First-principles data

r2SCAN predicts that LuC<sub>3</sub>O<sub>6</sub>H<sub>3</sub> [R3m] has a static k value of 7.6.
Experimentally, CuAlS2 (I-42d) has a static permittivity of 7.78 (average over crystal directions). PBEsol gives copper aluminum disulfide (CuAlS<sub>2</sub>) [P6<sub>3</sub>/mmc] a static k value of 9.9.
r2SCAN gives RhAlF<sub>6</sub> [R-3] (uniaxial strain ε = -3% along [1-100]) a static k value of 5.1.
Measurements on unstrained Ba3V2O8 (R-3m) find a static permittivity of 15.6 (polycrystal, microwave dielectric measurement). r2SCAN predicts that palmierite-type barium orthovanadate (-1% isotropic strain within the (0001) plane) has a static k value of 17.5.
r2SCAN gives Sn<sub>2</sub>ZrGeO<sub>8</sub> [I-4] a static k value of 27.5.
PBEsol predicts that Ti<sub>3</sub>HfSi<sub>2</sub>C<sub>6</sub> [P3m1] (+1.5% isotropic strain within the (0001) plane) (remark: doubtful) has a static k value of 24.3.
Experimentally, unstrained GaN (wurtzite, P63mc) has a static permittivity of 8.9 (298 K). PBEsol gives GaN [R3m] (+0.8% biaxial strain in the (0001) plane) a static k value of 10.7.
r2SCAN+D3(BJ) gives CaMgAgAlS4 [I-4] a static k value of 7.0.
r2SCAN predicts that ZnBa<sub>2</sub>F<sub>6</sub> [P-3m1] has a static k value of 13.2.
PBEsol gives monoclinic In₂SSeTe [Cc, #9] a static k value of 9.3.
r2SCAN predicts that HfCdN<sub>2</sub> [R-3m] (+0.8% isotropic strain within the (0001) plane) (remark: doubtful: two programs disagree under PBEsol) has a static k value of 74.5.
PBEsol gives Al<sub>3</sub>InP<sub>4</sub> [Pmm2] a static k value of 11.3.